Calculated properties

Within HSE06 hybrid DFT, Ag2AlZn2 (I4/mmm) is found to have a mean density of states in a window of roughly ±0.2 eV centred on E_F of 0.225 states/eV per atom.
Within PBEsol+SOC, In2Sb2Yb (P-3m1) is found to have a mean density of states in a window of roughly ±0.2 eV centred on E_F of 0.573 states/eV per atom.
Al2Co2Ge (P-3m1) was studied in r2SCAN meta-GGA, where its mean density of states in a window of roughly ±0.2 eV centred on E_F equals 0.606 states/eV per atom, its isotropically averaged Drude plasma energy equals 4.842 eV, its in-plane Drude plasma frequency equals 5.281 eV, its bare c-axis plasma frequency ω_p,c equals 3.814 eV, its orientationally averaged ρλ figure of merit equals 10.18 10⁻¹⁶ Ω m² and its ρ_0λ within the basal plane equals 8.529 10⁻¹⁶ Ω m².
Rh3Ti2Y (P4/mmm) (in the unit cell of YHf2Rh3) was studied in HSE06 hybrid DFT, where its mean density of states in a window of roughly ±0.2 eV centred on E_F equals 0.483 states/eV per atom.
Within rSCAN, SiTe (Fm-3m) is found to have a mean density of states in a window of roughly ±0.2 eV centred on E_F of 0.235 states/eV per atom and a mean carrier speed at the Fermi energy of 7.261 10⁵ m/s.
Ti3WZn2 (P4/mmm) (on the lattice of Ti3WAl2) was studied in r2SCAN+SOC, where its mean density of states in a window of roughly ±0.2 eV centred on E_F equals 0.756 states/eV per atom.
CuNb2 (P21/m) (in the unit cell of V2Cu) was studied in optB86b-vdW, where its mean density of states in a window of roughly ±0.2 eV centred on E_F equals 0.524 states/eV per atom.
ordered LuTe0.5S0.5 (R3m) (in the unit cell of Sc2TeS) was studied in r2SCAN+D3(BJ)-ATM, where its mean density of states in a window of roughly ±0.2 eV centred on E_F equals 0.116 states/eV per atom.
NaPrSe2 (R-3m) was studied in HSE06 hybrid DFT, where its mean density of states in a window of roughly ±0.2 eV centred on E_F equals 0.633 states/eV per atom, its spin polarization around the Fermi energy equals 100 % and its max. atomic spin moment m_s equals 2.071 μB.
Ba2CdIn (Fm-3m) (in the unit cell of Ba2ZnIn) was studied in r2SCAN+D4, where its mean density of states in a window of roughly ±0.2 eV centred on E_F equals 0.749 states/eV per atom and its mean carrier speed at the Fermi energy equals 4.831 10⁵ m/s.
Within DFT-LDA, Nb2Mo4IrAl (Pm) is found to have a mean density of states in a window of roughly ±0.2 eV centred on E_F of 1.167 states/eV per atom.
Within SCAN, CdHfZn4 (P4/mmm) is found to have a mean density of states in a window of roughly ±0.2 eV centred on E_F of 0.272 states/eV per atom.
Al3Cd2Sr (P6/mmm) was studied in BEEF-vdW, where its mean density of states in a window of roughly ±0.2 eV centred on E_F equals 0.467 states/eV per atom.
Within SOGGA, AuBa2CoN (P4/mmm) (under 4.5 GPa pressure) is found to have a mean density of states in a window of roughly ±0.2 eV centred on E_F of 0.419 states/eV per atom.
CoGe2HfSi2 (R3m) was studied in r2SCAN+rVV10, where its mean density of states in a window of roughly ±0.2 eV centred on E_F equals 0.248 states/eV per atom.
Within r2SCAN meta-GGA, CuMnZn6 (P4/mmm) is found to have a mean density of states in a window of roughly ±0.2 eV centred on E_F of 0.267 states/eV per atom, a spin polarization around the Fermi energy of -23.89 % and a max. atomic spin moment m_s of 3.657 μB.
Within WC, Al2LaMgZn2 (P-3m1) is found to have a mean density of states in a window of roughly ±0.2 eV centred on E_F of 0.449 states/eV per atom.
ordered Hf0.5Zr0.5STe (P-3m1) was studied in rVV10+SOC, where its mean density of states in a window of roughly ±0.2 eV centred on E_F equals 0.359 states/eV per atom.
CaF2-type NiSi2 (biaxially strained by +3.6% in the (111) plane) was studied in r2SCAN meta-GGA, where its mean density of states in a window of roughly ±0.2 eV centred on E_F equals 0.299 states/eV per atom, its mean carrier speed at the Fermi energy equals 6.596 10⁵ m/s, its isotropically averaged Drude plasma energy equals 5.606 eV, its in-plane Drude plasma frequency equals 5.778 eV, its bare c-axis plasma frequency ω_p,c equals 5.247 eV and its orientationally averaged ρλ figure of merit equals 12.73 10⁻¹⁶ Ω m². Experiment gives unstrained NiSi2 (Fm-3m) a plasma energy of 4.6 eV (Drude fit to optical constants). Experiment gives unstrained NiSi2 (Fm-3m) a plasma energy of 4.6 eV.
Within DFT (PBEsol), HfScZn2 (Fm-3m) is found to have a mean density of states in a window of roughly ±0.2 eV centred on E_F of 0.910 states/eV per atom, a mean carrier speed at the Fermi energy of 2.513 10⁵ m/s, a G_VRH of 49.00 GPa, a Young's modulus E in the Hill approximation of 127.0 GPa, a single-crystal elastic constant C11 of 134.1 GPa and a single-crystal elastic constant C12 of 88.59 GPa.
Within SG4, Be2P4PbSi (I-4) is found to have a mean density of states in a window of roughly ±0.2 eV centred on E_F of 0.031 states/eV per atom.
Within DFT (PBEsol), B20 PtAl (P213) (+1.5% shear strain between [110] and [001]) is found to have a mean density of states in a window of roughly ±0.2 eV centred on E_F of 0.202 states/eV per atom, a strain-induced change in total energy of 0.799 meV atom⁻¹ and a σ_shear of 1.178 GPa.
Au4Si (I-42m) was studied in DFT-LDA, where its mean density of states in a window of roughly ±0.2 eV centred on E_F equals 0.127 states/eV per atom.
AlMnNiTi (F-43m) was studied in PBEsol+SOC, where its mean density of states in a window of roughly ±0.2 eV centred on E_F equals 0.468 states/eV per atom.